KVP2S7 (C2): calculated and measured properties

Volume. Calculations give 24.26 Å³/atom with r2SCAN and 25.42 Å³/atom with PBE. In the lab it is 23.32 Å³/atom (diffraction).